r²SCAN+D3(BJ) run on Hf₂ZrSe₄Te₂ (#164), +1% (0001) biaxial strain finished: out-of-plane strain ε⊥ for the (0001) orientation = -0.539 %
GGA-PBEsol run on CePdSi (#194) finished: bulk modulus = 110 GPa
r²SCAN run on SrPb5Te6 (C2/m) finished: reciprocal of the direction-averaged inverse hole effective mass = 0.198 m₀
DFT-LDA run on AsTe (#15), 3 GPa finished: density of electronic states g(E) within roughly 0.4 eV on either side of the Fermi level = 0.280 states/eV per atom
r²SCAN run on SrSnTi₂O₆ (#146) finished: bulk modulus = 75 GPa
r²SCAN+D3(BJ) run on NO₂ (#2), 6 GPa finished: cell volume per atom = 10 Å^3/atom [experiment: NO2 (P21/c) at ambient pressure: volume 13.54 Å³/atom (228 K, diffraction)]
GGA-PBEsol run on LaPtAlO₆ (#149), -1% (101̄0) biaxial strain finished: density of electronic states g(E) within roughly 0.2 eV on either side of the Fermi level = 0.870 states/eV per atom, energy difference ΔE with respect to the unstrained lattice = 1.760 meV atom⁻¹, mean biaxial stress (tension positive) = -2.062 GPa
r²SCAN run on Fe₅Co₂Ni (#139), +2% (001) biaxial strain finished: density of electronic states g(E) within roughly 0.2 eV on either side of the Fermi level = 0.578 states/eV per atom, spin polarisation in the vicinity of the Fermi level = -55.42 %, largest on-site spin moment = 3.012 μ_B, mean biaxial stress (tension positive) = 5.490 GPa
PET-OMat-S (machine-learned potential) run on Ag3Cl5 (C2/m), +3% uniaxial strain along [010], other dimensions held (remark: doubtful: it relaxed to a cell whose proportions differ from the given one's by over 8%) finished: energy difference ΔE with respect to the unstrained lattice = 0.535 meV atom⁻¹, stress along the uniaxial loading direction (positive for tension) = 0.211 GPa
HSE run on CoPdNi4 (C2/m), +1.5% uniaxial strain along [100] (remark: doubtful: the cells may be in different spin or electronic states, so their differences needn't come from the stated change) finished: density of electronic states g(E) within roughly 0.2 eV on either side of the Fermi level = 0.320 states/eV per atom, spin polarisation in the vicinity of the Fermi level = -30.39 %, largest on-site spin moment = 2.106 μ_B
MACE-MPA-0 (machine-learned potential) run on Mn₂V₃GaS₈ (#166) (remark: not the ground state) finished: cell volume per atom = 19 Å^3/atom
r²SCAN run on Mg₂PtO₄ (#65) finished: cell volume per atom = 11 Å^3/atom
rSCAN run on NbSi (#216) finished: density of electronic states g(E) within roughly 0.4 eV on either side of the Fermi level = 0.901 states/eV per atom
r²SCAN run on Pb₃Hg₅Te₈ (#156) finished: E_form = -0.2 eV atom⁻¹
HSE run on Sr₂V₂O₇ (#12) finished: lattice parameter along the a axis = 7.594 Å, cell length b = 9.782 Å, c lattice constant = 5.019 Å, crystal density = 3.538 g/cm³, nearest-neighbor distance averaged over all atoms = 1.838 Å, β (conventional cell) = 101.6 degrees
HSE run on Lu₂SnTe (#122) finished: me* = 0.80 m₀
WC run on YSc₂Pd₃ (#123), -0.8% (001) biaxial strain finished: density of electronic states g(E) within roughly 0.2 eV on either side of the Fermi level = 0.681 states/eV per atom
rev-vdW-DF2 run on HfTiVSe6 (P3m1) finished: E_form = -1.0 eV atom⁻¹
GGA-PBEsol run on Nb₄W₃Mo₂ (#164) finished: density of electronic states g(E) within roughly 0.2 eV on either side of the Fermi level = 0.545 states/eV per atom
SevenNet-0 (machine-learned potential) run on PbBF₅ (#31) finished: E_form = -2.6 eV atom⁻¹
rev-vdW-DF2 run on MoS₂ (#205), 2 GPa finished: cell volume per atom = 17 Å^3/atom [experiment: MoS2 (R3m) at ambient pressure: volume 17.68 Å³/atom (diffraction)]
HSE run on BaMgIn3 (I-4m2), at 3 GPa finished: density of electronic states g(E) within roughly 0.2 eV on either side of the Fermi level = 0.242 states/eV per atom
PET-OMat-S (machine-learned potential) run on Sc₃As₂S (#194) finished: C44 = 63.35 GPa, Poisson's ratio νH in the Hill approximation = 0.247, longitudinal wave speed cL in a polycrystal = 5.957 km s⁻¹, shear sound speed (polycrystalline) = 3.453 km s⁻¹, Debye temperature (elastic) = 420.6 K
SevenNet-l3i5 (machine-learned potential) run on Ir₃Ag₂Cu₂ (#107) finished: C44 = 61.68 GPa, Poisson's ratio νH in the Hill approximation = 0.346, longitudinal wave speed cL in a polycrystal = 4.196 km s⁻¹, shear sound speed (polycrystalline) = 2.035 km s⁻¹, Debye temperature (elastic) = 276.1 K
MS2 run on Sr₃WO₆ (#12), +2% equibiaxial strain in (010), other strain components zero finished: computed bandgap energy = 3.1 eV
PET-OMAD-S+D3(BJ) (machine-learned potential) run on B5PAs2Sb2 (I-4m2) finished: E_form = 0.1 eV atom⁻¹
GGA-PBEsol run on SnHg₃S₄ (#25) finished: crystal density = 6.473 g/cm³, nearest-neighbor distance averaged over all atoms = 2.576 Å, lattice parameter along the a axis = 4.201 Å, cell length b = 8.649 Å, c lattice constant = 5.991 Å
r²SCAN-L run on YLuAu₆ (#25) finished: density of electronic states g(E) within roughly 0.2 eV on either side of the Fermi level = 0.331 states/eV per atom
TASK run on KNaTl₂Cl₈ (#82), under uniaxial strain of -3% in the [100] direction, other dimensions fixed finished: computed bandgap energy = 3.1 eV
r²SCAN run on TlAlPAs (#109) finished: cell volume per atom = 21 Å^3/atom
r²SCAN run on MgPb₃TeS₂Se (#1) finished: me* = 0.30 m₀
PBEsol+D3(BJ) run on Cu₂HgSnS₂Te₂ (#42) finished: density of electronic states g(E) within roughly 0.2 eV on either side of the Fermi level = 0.097 states/eV per atom